[r2SCAN] Zr3Pd4Bi4 intermetallic in I-42m, #121: density = 9.538 g/cm³, mean distance to the nearest neighbour = 2.750 Å, lattice constant a = 6.483 Å, lattice constant c = 12.72 Å, mean distance from Bi to its 4 nearest neighbours = 2.798 Å
[PET-OMat-S (machine-learned potential)] Ruddlesden-Popper Sr2TiO4 in I4/mmm, #139, +3.6% shear deformation between [110] and [001]: energy relative to the unstrained cell = 4.052 meV/atom, shear stress = 2.522 GPa
[LAK] MgYAuCu in F-43m: density of states within about 0.2 eV of the Fermi level = 0.592 states/eV per atom, mean Fermi velocity = 6.169 10⁵ m/s
[LDA] ScRh2Ni intermetallic in P4/mmm, #123: volume = 13.4 Å³ per atom
[r2SCAN] Ca2Pt5AuAl4 intermetallic in Cmmm, #65, uniaxial strain ∥ [001]: -0.75% (remark: without LO-TO splitting): highest zone-center phonon frequency = 433 cm⁻¹
[DSH] Pb4GeTe5 in I4/mmm, #139, keeping the Pb4SnTe5 lattice: computed band gap = 1.00 eV
[r²SCAN+rVV10] zirconium hafnium niobium selenide (Zr2HfNbSe8) in C2/m, #12, +1% isotropic strain within the (100) plane: density of states within about 0.4 eV of the Fermi level = 0.344 states/eV per atom, energy relative to the unstrained cell = 1.341 meV/atom, mean in-plane stress, positive in tension = 0.854 GPa
[PBEsol] ordered NaMg0.5Zn0.5Sb0.75As0.25 in Fmm2, #42: hole mass (harmonic mean over directions) = 0.156 m_e, highest zone-centre vibration of the computed cell = 280.8 cm⁻¹
[r2SCAN] Sr2AlNbO6 in Fm-3m: static dielectric constant = 25.6 [experiment: static permittivity = 31 (ceramic, microwave frequency)]
[LDA] magnesium aluminum sulfide (MgAl2S4) in R-3m, #166: computed smallest direct gap = 1.824 eV [experiment: MgAl2S4 (Pnma): band gap = 4.14 eV (single crystal, 300 K, optical energy gap)]
[PBEsol] RbCa2O6At in R-3: formation energy = -1.70 eV per atom
[BEEF-vdW] cesium bismuth oxide (Cs2Bi2O5) in P1, #1: formation energy = -1.31 eV per atom
[r2SCAN] ZrPtNi4 intermetallic in F-43m, #216: lowest optical phonon at the zone centre (negative if imaginary) = 126.3 cm⁻¹
[LDA] ordered GaP0.4As0.4Sb0.2 in Imm2, #44: formation energy = -0.28 eV per atom
[PBEsol] InSiO3 in P-31m, #162: hole mass (harmonic mean over directions) = 0.973 m_e, shear modulus (Hill average) = 54.65 GPa, Young's modulus (Hill average) = 143.0 GPa, elastic constant C11 = 237.8 GPa, elastic constant C12 = 96.25 GPa, elastic constant C13 = 75.26 GPa
[vdW-DF-C09] La2Al2SeS3 in Pm (remark: doubtful): hole mass (harmonic mean over directions) = 0.951 m_e